At the DFT-PBE level, PtNi3 (R-3m) (spin-restricted) (remark: doubtful: it includes the strain energy of another functional's geometry) shows an energy relative to the ferromagnetic start of 66.11 meV per Ni atom.
At the PBE+D3(BJ) level, TiMoS2Se2 (Pm) shows a mean distance from the Ti site to its 6 nearest neighbours of 2.496 Å.
According to PET-MAD-S 1.6 (machine-learned potential), Sn2C3 (R3m) has a volume of 14.4 Å³ per atom.
At the DFT-PBE level, Pb2ScNbO6 (Amm2) shows a volume of 14.4 Å³ per atom.
According to HSE06@PBE, Ga5AlP6 (P3m1) (+6.75% shear strain between [0001] and [1-100]) has a calculated band gap of 1.68 eV.
According to DFT-PBE, Hf2NbC2N (P3m1) has an energy of formation of -1.11 eV per atom.
According to DFT-PBEsol, PtIrCu2 (R3m) has a density of states within about 0.2 eV of the Fermi level of 0.936 states/eV per atom and a mean Fermi velocity of 3.490 10⁵ m/s.
At the optB88-vdW level, CuAu-I-type PtMn (+0.5% (110) biaxial strain) (remark: not the ground state) shows a volume of 15.1 Å³ per atom. In the lab, unstrained PtMn (P4/mmm) shows a volume of 13.79 Å³/atom (diffraction).
According to PET-OMat-S (machine-learned potential), Ga2BAs2Sb (Cm) has a lowest optical phonon at the zone centre (negative if imaginary) of 63.27 cm⁻¹.
According to DFT-PBE, Hf2SiC3 (Cm) (remark: doubtful: it includes the strain energy of another functional's geometry) has an energy of formation of 0.30 eV per atom.
At the DFT-PBE level, Pt2Ni2GeSi3 (Pm) (-1.6% (100) biaxial strain) (remark: doubtful) shows an energy relative to the unstrained cell of 6.052 meV/atom.
At the MACE-MPA-0 (machine-learned potential) level, GaAl2AsSb2 (Imm2) (at 6 GPa) shows a volume of 25.3 Å³ per atom.